Simulation summary

Mg2SbBr4 in R-3m
functional: vdW-DF3-opt2
crystallographic density Dx: 4.13 g/cm3
energy relative to competing phases: 29 meV per atom

orthorhombic I1 Mo1 Nb1 Te3 in Pmmn, orthorhombic
functional: HSE06
calculated smallest valence-to-conduction band separation at the same k-point: 1.17 eV

orthorhombic In1 Sb9 Sr11 in Iba2, orthorhombic
functional: r2SCAN+rVV10
V/N: 34.1 Å³ per atom
observed: volume = 33.80 Å³/atom (120 K, diffraction)

(100) L12-ordered Fe3Pt surface
functional: r²SCAN
γ_surf: 2.33 J/m²

Zn9O8(OH)F in P1
functional: HSE06+D3
formation energy from the elements: -1.54 eV/atom

triclinic Al1 F20 H7 Li1 N4 Sc7 in P1, triclinic
functional: r²SCAN
net spin moment: 0.00 Bohr magnetons per atom

monoclinic Cd1 Li2 S4 Sn1 in C2, monoclinic
functional: HSE06
calculated smallest valence-to-conduction band separation at the same k-point: 2.89 eV
calculated band gap including spin-orbit coupling: 2.88 eV
observed: Cd1 Li2 S4 Sn1 (Pmn21): band gap = 3.26 eV (powder, diffuse reflectance); Cd1 Li2 S4 Sn1 (orthorhombic, Pmn21): band gap = 3.26 eV

Mg3In2AlP3Se2S in Pmn21
functional: derived from a search for surface states (r2SCAN+rVV10)
remark: may differ on a face or cut of like energy
fraction of the bulk semilocal band gap retained at the surface: 100 %

LiAgZn4Al2O8 in Pm
functional: r²SCAN
net spin moment: 0.00 Bohr magnetons per atom

BaAl2Te4 in I422
functional: r2SCAN+rVV10
formation energy from the elements: -1.05 eV/atom

RbBa2AgHg2Se2S2F2 in C2/m
functional: r²SCAN
net spin moment: 0.00 Bohr magnetons per atom

tetragonal Ag1 As2 In3 S2 in P-4m2, tetragonal, interstitial H atom
functional: r2SCAN+rVV10, against HSE06's band edges
E_f(H_i⁺, EF = E_VBM): 0.56 eV

monoclinic Mg1 O16 Si2 Ti3 V2 in C2/m, monoclinic
functional: r²SCAN
formation energy from the elements: -2.94 eV/atom

CaScHf3N5 in C2/m, (100) surface
functional: GGA-PBEsol
WF: 1.71 eV

SiC in Pmn21
functional: r²SCAN
formation energy from the elements: -0.26 eV/atom
observed: SiC (F-43m): formation enthalpy = -73.1 kJ/mol (give or take 0.033, at 298 K)

tetragonal K2 Pd1 Si1 Te4 in I4/mcm, tetragonal
functional: r2SCAN+rVV10
net spin moment: 0.00 Bohr magnetons per atom

trigonal Ca7 K2 in P-3m1, trigonal
functional: r2SCAN+rVV10
net spin moment: 0.00 Bohr magnetons per atom

rhombohedral Na3 S16 Sc8 Zr3 in R3m, rhombohedral
functional: r²SCAN
V/N: 19.8 Å³ per atom

rhombohedral As5 In7 Te3 in R3m, rhombohedral
functional: r2SCAN+rVV10
crystallographic density Dx: 5.68 g/cm3
energy relative to competing phases: 9 meV per atom
cohesive energy Ec: 3.13 eV/atom

orthorhombic La1 O8 Ru1 Sr3 Zn1 in Amm2, orthorhombic
functional: r²SCAN
remark: the magnetic order is undecided
maximum local moment m_max: 1.52 Bohr magnetons
net magnetization: 0.00 T
energy of the lowest non-ferromagnetic order relative to the ferromagnetic state: -7 meV per magnetic atom

monoclinic Cs1 Sc12 Si2 Te12 in P21/m, monoclinic
functional: r2SCAN+rVV10
bulk modulus: 43 GPa

orthorhombic In3 Ta1 Te4 in Pnma, orthorhombic
functional: r2SCAN+rVV10
average surface energy of the equilibrium crystal shape: 0.20 J/m²
flatness of the crystal's equilibrium form: 1.2
elongation of the equilibrium crystal shape: 1.11
formation energy E_f of 5 nm NPs: -0.133 eV/atom

KNa3Ga4Te8 in P21
functional: r2SCAN+rVV10
formation energy from the elements: -0.71 eV/atom

tetragonal Co1 In1 Y2 in P4/mmm, tetragonal
functional: r²SCAN
bulk modulus: 68 GPa